DFT results

Compound  Space group  Case  Method  Remark  Result  lab value
bcc Au (111)  -  3.7 Å film  GGA-PBEsol  -  calculated energy band gap 0.00 eV  bulk Au (phase not stated): band gap = 0 eV (a metal, no gap)
Ge3C  P63mc  neutral Ge vacancy (next to 1 C), 32-atom cell, C-rich  r²SCAN  -  energy of formation 1.45 eV  -
α-quartz GeO$_2$ (0001)  -  7.5 Å film  HSE06@PBE  -  ionisation energy 9.56 eV  -
rhombohedral ordered Ga$_{0.5}$Sc$_{0.5}$N (11$\bar{2}$0)  R3m, No. 160  9.9 Å film  GGA-PBE  -  conduction band minimum below the vacuum level 2.53 eV  -
Ti3N2  R-3c  -  rSCAN  -  electronic density of states near the Fermi level (within about 0.4 eV) 0.484 states/eV per atom  -
tetragonal ordered Zr$_{0.5}$Ti$_{0.5}$SiO$_4$  P$\bar{4}$m2, No. 115  -  SevenNet-l3i5 (machine-learned potential)  -  enthalpy of formation -2.94 eV atom⁻¹  -
monoclinic ordered Ga$_{0.5}$In$_{0.5}$P  Pm, No. 6  -  GGA-PBEsol  -  crystallographic density D$_x$ 4.519 g/cm^3; avg. NN distance r$_{NN}$ 2.410 Å; unit cell dimension a 8.003 Å; unit-cell parameter b 3.993 Å; cell parameter along the c axis 11.34 Å; angle β between the conventional lattice vectors a and c 90.06 degrees  -
cubic BAs  F$\bar{4}$3m, No. 216  neutral B vacancy (V$_{B}$), 54-atom cell  r²SCAN  doubtful  total spin moment per cell 0.020 Bohr magnetons; largest single-site spin moment (m$_{max}$) 0.001 Bohr magnetons  -
ZrPCl  P3m1  Se substituting for Cl, under +2.4% of biaxial strain in the (0001) plane, 1 in 9  optB88-vdW  doubtful: it includes the strain energy of another functional's geometry  substitutional energy 1.87 eV  -
tetragonal MgLa$_2$Ni$_2$  P4/mbm, No. 127  substitutional Zn on the Ni site (Zn$_{Ni}$), 25% Zn  GGA-PBEsol  -  unit cell dimension a 7.754 Å; cell parameter along the c axis 3.766 Å; ⟨d$_{NN}$⟩ at the dopant site 2.599 Å; relative variation of the volume per atom 4.483 %  -
Mg2HgZnO4  Amm2  -  r2SCAN+rVV10  -  calculated direct band gap 1.001 eV  -
trigonal GeSSe  P3m1, No. 156  isolated sheet, 4 layers  HSEsol  doubtful: the step to a band edge, which was taken from another method's bands, may not hold here  calculated energy band gap 0.18 eV  -
Sc2CuGeN4  P-6m2  -  GGA-PBEsol  -  mean atomic volume 12.0 Å^3/atom  -
trigonal CsTlSnF$_6$  P3m1, No. 156  -  GGA-PBE  doubtful  average electron effective mass 1.53 m_e  -
tetragonal InLiO (110)  P4/mmm, No. 123  10.7 Å film  GGA-PBEsol  -  electron work function 4.17 eV  -
YGaO3  C2/m  -  GGA-PBEsol  -  calculated direct band gap 2.960 eV  -
PtPb4  Ccce  (001) surface, 10.0 Å film  optB88-vdW  -  surface energy 0.57 J/m²  -
CuAu-I-type GaSb$_{0.5}$As$_{0.5}$  -  -  SCAN  doubtful: it includes the strain energy of another functional's geometry  mixing energy relative to GaSb and GaAs in the F$\bar{4}$3m structure 33.35 meV/atom  -
tetragonal Ni$_8$CO  P4/mmm, No. 123  -  GGA-PBEsol  -  unit cell dimension a 3.700 Å; cell parameter along the c axis 7.383 Å  -
monoclinic ordered Al$_{0.5}$In$_{0.5}$BN$_2$  Cm, No. 8  -  PET-MAD-S 1.6 (machine-learned potential)  -  enthalpy of formation -0.71 eV atom⁻¹  -
WC-type NbN (11$\bar{2}$0)  -  7.4 Å film  GGA-PBEsol  -  electronic density of states near the Fermi level (within about 0.2 eV) 0.570 states/eV per atom  -
Mg3P2  Pn-3m  (111) surface, 7.0 Å film  PBE0@PBE  -  ionisation energy 4.99 eV  -
trigonal MgCdZnO$_3$ (11$\bar{2}$0)  P3m1, No. 156  9.4 Å film  GGA-PBE  -  surface energy 1.24 J/m²  -
Ga5AlP6  Cm  (010) surface, 5.8 Å film  GGA-PBEsol  -  conduction band minimum below the vacuum level 5.19 eV  -
zinc blende GaN (110)  -  4.8 Å film  HSE06@PBE  -  ionisation energy 6.45 eV  GaN (P63mc): ionisation energy = 7.5 eV (p-type; sum of electron affinity and band gap)
monoclinic WMoVS$_6$  Cm, No. 8  isolated sheet, 1 layer  r2SCAN+rVV10  doubtful: it includes the strain energy of another functional's geometry  enthalpy of formation -0.96 eV atom⁻¹  -
Ta  -  (110) film, about 14 Å thick, with W for the outermost Ta  r²SCAN  -  calculated energy band gap 0.00 eV  -
orthorhombic ordered Zr$_{0.5}$Ti$_{0.5}$Si (010)  Pmn2$_1$, No. 31  20.3 Å film  GGA-PBEsol  doubtful: it includes the strain energy of another functional's geometry  surface energy 2.74 J/m²  -
cubic Ru$_3$Sb (111)  Pm$\bar{3}$m, No. 221  6.8 Å film  r²SCAN  -  calculated energy band gap 0.00 eV  -
trigonal PtS$_2$  P$\bar{3}$m1, No. 164  isolated sheet, 4 layers  HSEsol  -  calculated energy band gap 0.86 eV  PtS2 (1T layered, P-3m1): band gap = 1.03 eV (few layers, film, 3.8 nm, 77 K, STS)
monoclinic ordered W$_{0.5}$Mo$_{0.5}$TeSe  Pm, No. 6  -  r2SCAN+D3(BJ)  -  directionally averaged hole effective mass (harmonic mean) 1.284 m_e  -
hexagonal ordered Mo$_{0.5}$W$_{0.5}$Se$_2$  P$\bar{6}$m2, No. 187  substitutional As on the Se site (As$_{Se}$) (next to 3 W), 1 in 16  rev-vdW-DF2  doubtful: it includes the strain energy of another functional's geometry  substitutional energy 1.55 eV  -